Simulation summary

Crystal; Symmetry; Case; experiment; Functional; Remark; Result
CsCu2P; I41/amd; -; -; HSE; doubtful; direction-averaged hole mass mh (harmonic mean) 0.884 m_0
Cd2Mg2Se3Te; No. 8; -; -; r²SCAN; doubtful; direction-averaged hole mass mh (harmonic mean) 0.662 m_0
chalcopyrite CuGaTe2; No. 122; -; CuGaTe2 (I-42d): hole mass = 0.65 m_e (powder, doped, 300 K, density-of-states mass from measured Seebeck and Hall data); GLLB-SC; -; direction-averaged hole mass mh (harmonic mean) 0.166 m_0
Mo2Se4Te2W; No. 156; +3.6% axial strain along [11-20] at fixed cross-section; -; SOGGA; -; direction-averaged hole mass mh (harmonic mean) 0.661 m_0
C20H12F2N4O4; C2/c; +1.5% biaxial strain in the (100) plane; -; HSE06+D3(BJ); doubtful; direction-averaged hole mass mh (harmonic mean) 5.150 m_0
BrCo2K5S4; No. 107; -; -; GGA-PBEsol; -; "direction-averaged hole mass mh (harmonic mean) 2.011 m_0; maximum local spin moment 1.911 μB"
NiO8Pt3; No. 164; -; -; rev-vdW-DF2; -; direction-averaged hole mass mh (harmonic mean) 2.436 m_0
Ag2S4SiZn; No. 7; +3% axial strain along [010] at fixed cross-section; -; GGA-PBEsol; -; "direction-averaged hole mass mh (harmonic mean) 0.806 m_0; strain-induced change in total energy 5.099 meV per atom; uniaxial stress (+ tensile, − compressive) 2.810 GPa"